Simulation summary

Crystal  Space group  Case  Method  Remark  Result  experimental value
Sn2W (0001)  P6_222, hexagonal  slab thickness = 15.0 Å  GGA-PBE  -  work function Φ 4.16 eV  -
cadmium oxide (CdO)  P4_2/mnm, tetragonal  -  GGA-PBEsol  -  volume 16.8 Å^3/atom  CdO (Fm-3m): volume 12.94 Å³/atom (diffraction)
BaSnS2  -  (010) film, about 12 Å thick, with Pb for the outermost Ba  TPSS  -  electron affinity χ 3.01 eV  -
GaSb3Se2Te4  Cm, monoclinic  two-dimensional structure, 1 monolayer  PBE+D3(BJ)  doubtful  valence band maximum below the vacuum level 4.62 eV  -
zinc-blende AlAs  F-43m  (110) surface, 4.0 Å film  revPBE+D3(BJ)  -  valence band maximum below the vacuum level 5.49 eV  AlAs (F-43m): ionisation energy 6 eV
InTe  Fm-3m  (001) surface, 15.7 Å film  r2SCAN+SOC  -  specific surface energy 0.25 J/m²  -
Ni5Pd (1 0 0)  C2/m, monoclinic  slab thickness = 18.6 Å  GGA-PBE  -  work function Φ 5.01 eV  -
CdI4Pb  P2/m, monoclinic  two-dimensional structure, 2 ML  MS2  -  electron affinity χ 3.83 eV  -